Computed values

SrPbO3 [C2/m] / r2SCAN+rVV10 / electron band mass: 0.33 m_e
NiZnSn₂O₆ [#146] / PBEsol+DMFT / largest local d moment surviving at long times in the paramagnet: 1.879 μ_B / instantaneous d-shell moment (maximum over sites): 1.913 μ_B
YPdP [#194] / r2SCAN+rVV10 / DOS within ~0.2 eV of EF: 0.331 states/eV per atom
RbCsPtC₂ [#156] / DFT-PBEsol (remark: doubtful) / harmonic average of the effective mass of holes over crystal directions: 0.345 m_e
Cd₅SSe₃Te [#160], at 2 GPa / GW (G0W0 from r2SCAN) / theoretical minimum vertical band gap: 0.987 eV
In2Al3As3P2 [R3m], +0.5% biaxial strain in the (0001) plane / DFT-PBEsol / lowest Γ-point phonon frequency excluding acoustic modes (imaginary reported as negative): 40.78 1/cm
zinc-blende mercury telluride / MACE-MPA-0 (machine-learned potential) (remark: without LO-TO splitting) / highest optical phonon frequency at Γ: 96 1/cm [experimental value: HgTe (zinc blende, F-43m): highest zone-centre phonon 116 cm⁻¹ (film, 1.5 K, resonant Raman scattering)]
Ti₂NbC₂Si [#186] / WC (remark: doubtful: it includes the strain energy of another functional's geometry) / formation energy: -0.85 eV/atom
Sc₄Ru₃In [#123] / PET-OMat-S (machine-learned potential) / C44: 51.10 GPa / ν_VRH: 0.313 / aggregate compressional wave velocity VP: 5.138 km/s / transverse acoustic velocity vT in polycrystalline form: 2.680 km/s / θD^el: 341.3 K
Be₂Zn₄S₂TeSe₃ [#5] / SevenNet-l3i5+D3(BJ) (machine-learned potential) / cell volume per atom: 20.6 Å³/atom
Ba₂AgAs [#160] / PET-OMat-S (machine-learned potential) / cell volume per atom: 41.3 Å³/atom
MgGa2Te4 [I-4] / DFT-HSE06 / theoretical energy gap: 2.06 eV